First-principles data

Pd5Sn7 [I4mm]; DFT-r2SCAN; unit-cell parameter a: 8.745 Å; cell length c: 6.615 Å; ρ: 8.948 g/cm³; average nearest-neighbour interatomic distance: 2.693 Å
BaSF [C2/m]; DFT-HSE06; unit-cell parameter a: 6.113 Å; b lattice parameter: 6.213 Å; cell length c: 7.448 Å; ρ: 4.545 g/cm³; average nearest-neighbour interatomic distance: 2.465 Å; conventional unit cell angle β: 103.3 degrees; vs observed: a = 6.101 Å (single crystal, 293 K, single-crystal X-ray diffraction, on the paper's own axes)
tetragonal zirconium oxide, -2% [001] uniaxial strain; DFT-r2SCAN; unit-cell parameter a: 3.609 Å; cell length c: 5.123 Å; ρ: 6.132 g/cm³; average nearest-neighbour interatomic distance: 2.082 Å; smallest first-neighbour distance of oxygen: 2.082 Å; maximum first-shell O–neighbour separation r_max: 2.082 Å; vs observed: unstrained ZrO2 (tetragonal, P42/nmc): a = 5.11 Å (face-centred fluorite-type cell), density 6.09 g/cm³ (ceramic, Y2O3-stabilised)
Ba2LuAsO6 [Fm-3m]; DFT-r2SCAN; unit-cell parameter a: 8.133 Å; ρ: 7.660 g/cm³; average nearest-neighbour interatomic distance: 2.102 Å; average bond length from Ba to its 12 closest atoms: 2.881 Å
Ga2S2Te [I4_1md]; DFT-r2SCAN; unit-cell parameter a: 7.130 Å; cell length c: 10.22 Å; ρ: 4.233 g/cm³; average bond length from Te to its 2 closest atoms: 2.562 Å
Mg3Sc2Ru [P4/mmm]; DFT-r2SCAN; unit-cell parameter a: 3.239 Å; cell length c: 11.98 Å; ρ: 3.488 g/cm³; average nearest-neighbour interatomic distance: 2.929 Å
AlB2-type vanadium diboride [P6/mmm]; DFT-r2SCAN; unit-cell parameter a: 2.985 Å; cell length c: 3.014 Å; ρ: 5.180 g/cm³; average nearest-neighbour interatomic distance: 1.912 Å; smallest first-neighbour distance of vanadium: 2.289 Å; maximum first-shell V–neighbour separation r_max: 2.289 Å; vs observed: a = 2.998, c = 3.057 Å (AlB2 type), density 5.1 g/cm³ (hexagonal, X-ray)
NbRuRhAl [P4mm]; DFT-r2SCAN; unit-cell parameter a: 3.007 Å; cell length c: 6.434 Å; ρ: 9.246 g/cm³; average nearest-neighbour interatomic distance: 2.613 Å
Sb2Se2Te [R3m]; rev-vdW-DF2; unit-cell parameter a: 4.151 Å; cell length c: 29.10 Å; ρ: 6.071 g/cm³; average nearest-neighbour interatomic distance: 2.932 Å; smallest first-neighbour distance of antimony: 2.845 Å; maximum first-shell Sb–neighbour separation r_max: 3.042 Å; vs observed: a = 4.112, c = 29.495 Å (diffraction)
CsF2 [I4/mmm]; DFT-r2SCAN; unit-cell parameter a: 4.176 Å; cell length c: 7.300 Å; ρ: 4.458 g/cm³; average nearest-neighbour interatomic distance: 2.234 Å; smallest first-neighbour distance of cesium: 2.632 Å; maximum first-shell Cs–neighbour separation r_max: 2.632 Å
Ge2SSe3 [Cm]; r²SCAN+D3(BJ); unit-cell parameter a: 11.03 Å; b lattice parameter: 6.060 Å; cell length c: 6.154 Å; ρ: 4.021 g/cm³; average nearest-neighbour interatomic distance: 2.302 Å; conventional unit cell angle β: 123.7 degrees
sulfuric anhydride (SO3) [P2_1/c]; r²SCAN+D3(BJ); unit-cell parameter a: 6.092 Å; b lattice parameter: 4.046 Å; cell length c: 8.956 Å; ρ: 2.563 g/cm³; average nearest-neighbour interatomic distance: 1.463 Å; conventional unit cell angle β: 110.0 degrees; vs observed: a = 6.2, b = 4.06, c = 9.31 Å (X-ray diffraction, on the paper's own axes), density 2.42 g/cm³ (asbestos-like form)
CoPt3 [C2/m]; DFT-r2SCAN; unit-cell parameter a: 9.088 Å; b lattice parameter: 2.743 Å; cell length c: 4.727 Å; ρ: 18.47 g/cm³; average nearest-neighbour interatomic distance: 2.696 Å; conventional unit cell angle β: 100.6 degrees
Ti4NbCo [P4/mmm]; DFT-PBEsol; unit-cell parameter a: 2.935 Å; cell length c: 10.72 Å; ρ: 6.176 g/cm³; average nearest-neighbour interatomic distance: 2.684 Å; average bond length from Nb to its 12 closest atoms: 2.917 Å
Cd2Hg2Se3Te [R3m]; DFT-r2SCAN; unit-cell parameter a: 4.434 Å; cell length c: 43.29 Å; ρ: 6.695 g/cm³; average nearest-neighbour interatomic distance: 2.683 Å
InGa4P2As3 [R3m], biaxially strained by -2.4% in the (0001) plane; DFT-HSE06; unit-cell parameter a: 3.921 Å; cell length c: 49.84 Å; ρ: 5.107 g/cm³; average nearest-neighbour interatomic distance: 2.400 Å; smallest first-neighbour distance of arsenic: 2.422 Å; maximum first-shell As–neighbour separation r_max: 2.628 Å
BaAg2SiS4 [I222]; DFT-r2SCAN; unit-cell parameter a: 6.691 Å; b lattice parameter: 6.918 Å; cell length c: 8.013 Å; ρ: 4.561 g/cm³; average nearest-neighbour interatomic distance: 2.370 Å
Mn2Ge [I4/mmm]; DFT-PBEsol; unit-cell parameter a: 3.516 Å; cell length c: 12.30 Å; ρ: 7.971 g/cm³; average nearest-neighbour interatomic distance: 2.434 Å; average bond length from Mn to its 9 closest atoms: 2.531 Å
Ga5Al2P3Sb4 [R3m], at 3 GPa; DFT-r2SCAN; unit-cell parameter a: 4.082 Å; cell length c: 70.13 Å; ρ: 4.837 g/cm³; average nearest-neighbour interatomic distance: 2.448 Å; smallest first-neighbour distance of aluminum: 2.340 Å; maximum first-shell Al–neighbour separation r_max: 2.564 Å
Ta2NbAsP2 [Amm2], -1% [001] uniaxial strain; DFT-r2SCAN; unit-cell parameter a: 3.365 Å; b lattice parameter: 10.11 Å; cell length c: 5.755 Å; ρ: 10.04 g/cm³; average nearest-neighbour interatomic distance: 2.547 Å; smallest first-neighbour distance of phosphorus: 2.533 Å
Sc2InAl2N5 [R-3m], biaxially strained by -1.2% in the (0001) plane; DFT-r2SCAN; unit-cell parameter a: 3.048 Å; cell length c: 38.06 Å; ρ: 5.347 g/cm³; average nearest-neighbour interatomic distance: 2.139 Å; smallest first-neighbour distance of indium: 2.282 Å; maximum first-shell In–neighbour separation r_max: 2.282 Å
SnGeTe2 [Cm]; DFT-PBEsol; unit-cell parameter a: 7.506 Å; b lattice parameter: 4.301 Å; cell length c: 7.471 Å; ρ: 6.524 g/cm³; average nearest-neighbour interatomic distance: 2.906 Å; conventional unit cell angle β: 109.5 degrees
CaZnAsI [R-3m]; HSE06+D3; unit-cell parameter a: 4.223 Å; cell length c: 43.16 Å; ρ: 4.592 g/cm³; average nearest-neighbour interatomic distance: 2.802 Å
LiYSTe [P3m1]; DFT-r2SCAN; unit-cell parameter a: 4.223 Å; cell length c: 6.909 Å; ρ: 3.977 g/cm³; average nearest-neighbour interatomic distance: 2.573 Å; average bond length from Y to its 3 closest atoms: 2.728 Å